Simulation summary

According to r2SCAN meta-GGA, Hf₃Ni₄Sb₄ (I4̄2m, No. 121) has a ΔHf of -0.7 eV atom⁻¹. At the a hybrid's calculation of manganese's light (HSE06 ΔSCF on r2SCAN+U's structure, scaled to measurement) level, Sr₈Zn₄Ta₃SbO₂₀F₄ (P1, No. 1) shows an emission energy Eem of Mn²⁺ of 1.69 eV. At the QSGW level, RbKAgSeCl (Cmc2₁, No. 36) shows a theoretical band gap Eg of 2.6 eV. At the HSE06 hybrid DFT level, KBe₆I₁₃ (R3̄, No. 148) shows a theoretical band gap Eg of 3.5 eV. According to r2SCAN meta-GGA, an ordered AcGa₀.₅Al₀.₅O₃(100) slab (P4/mmm, No. 123) has a surface energy γ of 1.6 J m⁻². According to GGA-PBEsol, LiZr3Pd2N (Fd-3m) has a ΔHf of -1.0 eV atom⁻¹. According to r2SCAN meta-GGA, Ag₈Ru₈O₂₇ (P1, No. 1) (remark: the magnetic order is undecided) has a largest atom-resolved magnetic moment of 1.05 μ_B, a magnetic polarization J of 0.09 T and a magnitude of the spin polarization at the Fermi level of 21 %. According to r2SCAN meta-GGA, a LuScMg₄Rh₄(011) slab (Amm2, No. 38) has a surface energy γ of 1.2 J m⁻². According to r2SCAN+rVV10, Rb₃NbTeS₃ (Pmc2₁, No. 26) has a cell volume per atom of 34 Å3/atom. At the r2SCAN meta-GGA level, NaYMnWO₆ (P1̄, No. 2) shows a magnetic moment per atom of 0.0 μB/atom. At the r2SCAN meta-GGA level, BaGa₁₂O₁₉ (P6₃mc, No. 186) shows a K0 of 186 GPa. At the r2SCAN meta-GGA level, CsRbCa₂HfNb₂O₁₀ (P2₁/c, No. 14) shows a ΔHf of -3.1 eV atom⁻¹. According to r2SCAN meta-GGA, a Pt₅In₃(110) slab (Cmmm, No. 65) has a surface energy γ of 1.3 J m⁻². At the r2SCAN meta-GGA level, Sr₄Ru₂TaWO₁₂ (P1̄, No. 2) shows a ΔHf of -2.6 eV atom⁻¹. At the r2SCAN+rVV10 level, antiperovskite Ni₃InN shows a magnetic moment per atom of 0.0 μB/atom. According to r2SCAN meta-GGA, a BeIr₂O₄(010) slab (Pnma, No. 62) has a surface energy γ of 1.8 J m⁻². According to r2SCAN meta-GGA, Na₂CuAl₃Si₃ (Imm2, No. 44) has a magnetic moment per atom of 0.0 μB/atom. At the r2SCAN meta-GGA level, Co₂NbAl (P6₃/mmc, No. 194) shows a shear modulus of 97 GPa and an elastic modulus of 245 GPa. According to r2SCAN meta-GGA, Zr₁₄N₁₉ (C2/m, No. 12) has a ΔHf of -1.7 eV atom⁻¹. According to HSE06+D3, NH₄IO₄ (I4₁/a, No. 88) has a cell volume per atom of 11 Å3/atom. At the r2SCAN+rVV10 level, Ba₁₂In₃O₄ (Im3̄, No. 204) shows a ΔHf of -1.4 eV atom⁻¹. According to r2SCAN+rVV10, HgNb₂S₄ (R3̄m, No. 166) has a cell volume per atom of 21 Å3/atom. At the r2SCAN meta-GGA level, a LiCu₂NbS₄(202̄1) slab (P3₁, No. 144) (remark: may be polar) shows a surface energy γ of 0.5 J m⁻². At the r2SCAN+rVV10 level, Zn₂In₂GaAs₃Te₂ (P1, No. 1) shows a cell volume per atom of 27 Å3/atom.